Crystal; Space group; System; expt.; Method; Volume [Å³ per atom]
vacancy-ordered double perovskite rubidium hexabromostannate; No. 225; +1.5% biaxial strain parallel to (001); -; r²SCAN; 35
ZnBeTe2; No. 26; -; -; HSE06; 25
AlGa4N2As3; No. 160; -0.5% biaxial strain parallel to (0001); -; PET-OMat-S (machine-learned potential); 18
Ta; Im-3m; -1.5% biaxial strain in the (111) plane; unstrained Ta (Im-3m): volume = 18.06 Å³/atom (diffraction); EAM (force field); 18
CsNaCdTe2; I-4m2; -; -; PBEsol+D3; 34
C40 VSi2; P6222; +1% biaxial strain in the (11-20) plane; unstrained VSi2 (P6422): volume = 12.82 Å³/atom (diffraction); MACE-MPA-0 (machine-learned potential); 13
Al2TeS4; No. 12; -; -; HSE06+D3; 24
InGa4As5; I-4m2; -; -; PET-OMat-S+D3(BJ) (machine-learned potential); 24
Ru2HfB2; No. 139; pressurized to 8 GPa; -; r2SCAN-L; 12
CoV5; No. 10; -; -; HSEsol; 12
TaBa2O4; No. 139; pressurized to 4 GPa; -; HSE06; 15
Co2ZrGe; No. 71; -; -; r²SCAN; 14
SnGeSeTe; R3m; at 1 GPa; -; PET-OMat-S (machine-learned potential); 28
GaCa3AsO3; No. 194; -; -; PBEsol; 20
C49 hafnium digermanide; -; -4.5% biaxial strain parallel to (010); unstrained HfGe2 (Cmcm): volume = 18.03 Å³/atom (diffraction); HSE06; 17
Zn4BaGe2Si; No. 123; -; -; r²SCAN; 20
B1 indium(III) nitride; -; -; InN (P63mc): volume = 15.39 Å³/atom (diffraction); CHGNet 0.3.0 (machine-learned potential); 13
Rb2MgZnF6; Fm-3m; -; -; LDA; 13
ZrLuGe; No. 129; -; -; r²SCAN; 22
Be2CdS2Se; No. 44; -; -; PET-OMat-S (machine-learned potential); 19
HgSnS2; No. 5; -; -; optB88-vdW; 26
MgVGe; P4/nmm; at 6 GPa; -; PBEsol; 15
Cs4ZnP2; R-3m; -0.8% biaxial strain in the (0001) plane; -; PBEsol; 40
InAl2P3; I-4m2; -; -; MACE-MPA-0 (machine-learned potential); 23
2H delafossite copper gallium oxide; -; -; CuGaO2 (R-3m): volume = 11.32 Å³/atom (diffraction); PBEsol; 11
HfNbRuZn; I4/mmm; -; -; HSE06; 17
ZrNaAsO5; No. 15; -; -; HSE06; 14
ScBiSbInO6; R3; at 6 GPa; -; PBEsol; 13
K2GeBr4; No. 12; -; -; LDA; 29
Mg4Se3Te; Cm; +0.5% uniaxial strain along [010]; -; r²SCAN; 28
Al4CuAg3; No. 123; -; -; PET-OMAD-S (machine-learned potential); 15
TiNiPd2; P4/mmm; at 6 GPa; -; PBEsol; 13